Computed values

Co2InLuO6 (Pmn2_1), spin polarisation off | r2SCAN meta-GGA | ρ: 8.49 g cm⁻³ | E_coh: 5.36 eV atom⁻¹
Li3N4Ni4Sr3 (Immm) | r2SCAN meta-GGA | E_f: -0.6 eV atom⁻¹
Co2Mn2PdSb (P-3m1) | r2SCAN meta-GGA | E_f: -0.2 eV atom⁻¹
ClIPd (P2_1/c) | r²SCAN+rVV10 | mean atomic volume: 28 Å³/atom
CaZn(CO3)2 (I-42d) | r2SCAN meta-GGA | E_f: -1.9 eV atom⁻¹
CoF6K2Pd (P4/m), double counting: following, kelvin: 600 | PBEsol+DMFT at 600 K, paramagnetic | DMFT spectral gap in the paramagnetic state: 4.1 eV | maximum single-axis long-lived local moment of the paramagnetic phase from DMFT: 2.9 μ_B | highest DMFT-calculated instantaneous local moment along the quantization axis: 2.94 μ_B
AgCuB2Se4 (I-4) | HSEsol | E_f: -0.2 eV atom⁻¹
BeCaMgN2 (P4/nmm) | HSE06 hybrid DFT | computed band gap: 2.0 eV
BiHf5 (P-62m) | r2SCAN meta-GGA | net magnetic moment μ: 0.0 μB/atom
luzonite (AsCu3S4) | r²SCAN+rVV10 | mean atomic volume: 18 Å³/atom [expt.: AsCu3S4 (Pmn21): volume = 18.27 Å³/atom (diffraction)]
F3FeNa4O2 (P2_1/m) | r²SCAN+U (remark: the magnetic order is undecided) | largest atomic magnetic moment: 3.95 μ_B | magnetic polarization J: 0.51 T | min(E_non-FM) − EFM: 0.0 meV per magnetic atom
CuGaHf (P6_3/mmc) | r2SCAN meta-GGA | ρ: 10.80 g cm⁻³ | decomposition energy ΔEd (compound minus competing phases): 44 meV/atom | E_coh: 4.79 eV atom⁻¹ | DOS(EF): 0.62 per eV per atom
BCo3O6 (P2_1), spin polarisation off | r²SCAN+U | bulk modulus B: 248 GPa
La3Os2O10 (C2/m) | DFT (PBE) | E_f: -2.3 eV atom⁻¹
SnTe2S6 (P-3), no spin | DFT (PBE) | ρ: 3.47 g cm⁻³ | E_coh: 3.01 eV atom⁻¹
Fe2NiO6Ti (R-3) | r²SCAN+rVV10 | largest atomic magnetic moment: 3.70 μ_B | magnetic polarization J: 0.00 T | min(E_non-FM) − EFM: -263 meV per magnetic atom